Calculated properties

formula  space group  system  method  remark  top zone-centre optical mode [cm^-1]  measured
Al5B2P2As5  R3m  -  GFN1-xTB (tight binding)  without LO-TO splitting  682  -
SnAgAs  C2  -  PET-OMat-S (machine-learned potential)  without LO-TO splitting  225  -
gallium oxide  Pbca  -  r2SCAN meta-GGA  without LO-TO splitting  718  Ga2O3 (monoclinic beta, C2/m): highest zone-centre phonon = 766.9 cm⁻¹ (single crystal, 293 K, polarized micro-Raman)
In2AuNi5  I4/mmm  -  SevenNet-l3i5 (machine-learned potential)  without LO-TO splitting  239  -
HfCu2P2  P-3m1  under biaxial strain of -1% in the (0001) plane  DFT (PBEsol)  without LO-TO splitting  361  -
CdLi4N2  C2/m  -  MACE-MPA-0 (machine-learned potential)  without LO-TO splitting  597  -
In2B2PAsSb2  Amm2  -  MACE-MPA-0 (machine-learned potential)  without LO-TO splitting  461  -
Fe2ZrSn2  I4/mmm  -  PET-OMat-S (machine-learned potential)  without LO-TO splitting  225  -
21H-SiC  P3m1  -  DFT (PBEsol)  without LO-TO splitting  950  SiC (3-layer polytype, F-43m): highest zone-centre phonon = 795 cm⁻¹ (Raman)
Ta2FeCo2  Immm  -  EAM (force field)  doubtful: it relaxed to a cell whose proportions differ from the given one's by over 8%; without LO-TO splitting  376  -
PbPd5P  P4/mmm  -  DFT (PBEsol)  without LO-TO splitting  328  -
Rb4NaInLi2Te4  I-42m  -  r2SCAN meta-GGA  without LO-TO splitting  228  -
AlRh2Ta  P4/mmm  -  BEEF-vdW  without LO-TO splitting  326  -
BaOsF6  R-3m  -  SevenNet-l3i5 (machine-learned potential)  without LO-TO splitting  601  -
Fe3AlSn2  P6/mmm  -  DFT (PBEsol)  without LO-TO splitting  337  -
CrCa2O3Cl  P4/nmm  -  r2SCAN+rVV10  without LO-TO splitting  726  -
CaGe4O9  C2  -  rigid-ion Morse (force field)  without LO-TO splitting  993  -
GaAs3Sb4Se4Te8  Pm  -  PET-OMAD-S+D3(BJ) (machine-learned potential)  without LO-TO splitting  203  -
europium disilicide  I41/amd  -  r2SCAN meta-GGA  without LO-TO splitting  460  -
FeLuSi  P-62m  -  DFT (PBEsol)  without LO-TO splitting  358  -
LaAlWO6  P312  -  PET-OMat-S (machine-learned potential)  without LO-TO splitting  778  -
Pd7V  I4/mmm  -  SevenNet-l3i5 (machine-learned potential)  without LO-TO splitting  221  -
half-Heusler PbPdZr  -  -  DFT-LDA  doubtful: the cell isn't fully relaxed; without LO-TO splitting  195  -
CoFe4Nb  F-43m  -  PET-OMat-S (machine-learned potential)  without LO-TO splitting  400  -
YGa2ScN4  Pmm2  -  DFT (PBEsol)  without LO-TO splitting  639  -
Fe2Ca3O4Cl2  I4/mmm  -  PET-OMat-S (machine-learned potential)  without LO-TO splitting  570  -
GaAuS2  P42/m  -  DFT (PBEsol)  without LO-TO splitting  375  -
In2NiCu4Ag  Pm  -  PET-OMat-S (machine-learned potential)  without LO-TO splitting  205  -
Sr2ZrTaO6  I4/m  -  SevenNet-0 (machine-learned potential)  without LO-TO splitting  665  -
AlIrTiCa  F-43m  -  N12  without LO-TO splitting  333  -
LiAg2TlSe2  P-3m1  -  DFT (PBEsol)  without LO-TO splitting  211  -
MnNi2  P-3m1  -  DFT-LDA  not the ground state; without LO-TO splitting  280  -